{"formula": "NaNbN2", "sg": "P21/c", "xc": "r2SCAN", "volume [Å³ per atom]": 12.3}
{"formula": "RbTaO3", "sg": "Pm-3m", "xc": "r2SCAN", "volume [Å³ per atom]": 13.1, "lab value": "RbTaO3 (C2/m): volume = 16.53 Å³/atom (diffraction)"}
{"formula": "Ba(OH)Br", "sg": "P63mc", "xc": "r2SCAN", "volume [Å³ per atom]": 23.8}
{"formula": "Pd2Cu2Zn3Sn", "sg": "R-3m", "xc": "r2SCAN+rVV10", "volume [Å³ per atom]": 14.2}
{"formula": "Mo2BTeSe4", "sg": "P3m1", "xc": "r2SCAN+D4", "volume [Å³ per atom]": 20.7}
{"formula": "ThIrSi3", "sg": "I4mm", "xc": "r2SCAN", "volume [Å³ per atom]": 17.7}
{"formula": "LaNiGe", "sg": "P-6m2", "xc": "r2SCAN", "volume [Å³ per atom]": 21.3}
{"formula": "Au2O(SeO3)2", "sg": "Pba2", "xc": "r2SCAN+rVV10", "volume [Å³ per atom]": 14.3, "lab value": "volume = 14.18 Å³/atom (diffraction)"}
{"formula": "CdI2-type GeI2", "sg": "P-3m1", "xc": "r2SCAN+rVV10", "volume [Å³ per atom]": 35.5, "lab value": "GeI2 (P-6m2): volume = 32.94 Å³/atom (diffraction)"}
{"formula": "K2BaSnTe4", "sg": "I-42m", "xc": "r2SCAN+rVV10", "volume [Å³ per atom]": 36.8}
{"formula": "Ti4CNF4", "sg": "P2/m", "xc": "PBEsol", "volume [Å³ per atom]": 11.8}
{"formula": "Hf3RuRh2", "sg": "P-3m1", "xc": "r2SCAN", "volume [Å³ per atom]": 17.1}
{"formula": "CsHBrCl", "sg": "Pmmn", "xc": "r2SCAN+rVV10", "volume [Å³ per atom]": 35.3}
{"formula": "ZnSO4", "sg": "I-4", "xc": "r2SCAN+rVV10", "volume [Å³ per atom]": 14.2, "lab value": "ZnSO4 (Pnma): volume = 11.55 Å³/atom (diffraction)"}
{"formula": "LiCaSn4", "sg": "P4/mmm", "xc": "r2SCAN", "volume [Å³ per atom]": 24.8}
{"formula": "Li2ZnGe", "sg": "F-43m", "xc": "r2SCAN", "volume [Å³ per atom]": 14.2, "lab value": "volume = 14.28 Å³/atom (diffraction)"}
{"formula": "Zr3Ru2Pd", "sg": "P-3m1", "xc": "PBE", "volume [Å³ per atom]": 17.9}
{"formula": "Sb2O2(SO4)", "sg": "C2/c", "xc": "r2SCAN+D4", "volume [Å³ per atom]": 15.2}
{"formula": "rock-salt TiN", "sg": "Fm-3m", "xc": "PBEsol", "volume [Å³ per atom]": 9.3, "lab value": "volume = 9.49 Å³/atom (diffraction)"}
{"formula": "NaTmPb2", "sg": "P4/mmm", "xc": "r2SCAN", "volume [Å³ per atom]": 27.7}
{"formula": "LaCo4B4", "sg": "P42/n", "xc": "r2SCAN", "volume [Å³ per atom]": 10.5}
{"formula": "Li2HgGa", "sg": "F-43m", "xc": "r2SCAN", "volume [Å³ per atom]": 16.3}
{"formula": "MgAl2", "sg": "P-62m", "xc": "r2SCAN", "volume [Å³ per atom]": 19.2}
{"formula": "Na2PtTe", "sg": "Cmcm", "xc": "r2SCAN+rVV10", "volume [Å³ per atom]": 23.4}
{"formula": "BaAg2Te2", "sg": "P-3m1", "xc": "r2SCAN+rVV10", "volume [Å³ per atom]": 30.8}
{"formula": "full-Heusler Co2MnGa", "xc": "r2SCAN", "volume [Å³ per atom]": 11.4}
{"formula": "Zn(NH3)2I2", "sg": "Fmm2", "xc": "HSE06+D3", "volume [Å³ per atom]": 15.4}
{"formula": "BaBe2S3", "sg": "Cmcm", "xc": "r2SCAN", "volume [Å³ per atom]": 20.1}
{"formula": "ZnPt(CN)4", "sg": "Immm", "case": "spin-unpolarized", "xc": "r2SCAN", "volume [Å³ per atom]": 16.0}
{"formula": "SrRhSn2", "sg": "Cmcm", "xc": "r2SCAN", "volume [Å³ per atom]": 24.5}
{"formula": "NaPdIn4", "sg": "Pmma", "xc": "r2SCAN", "volume [Å³ per atom]": 23.3}
{"formula": "TlZn2(BO3)Br2", "sg": "R3", "xc": "r2SCAN", "volume [Å³ per atom]": 23.3}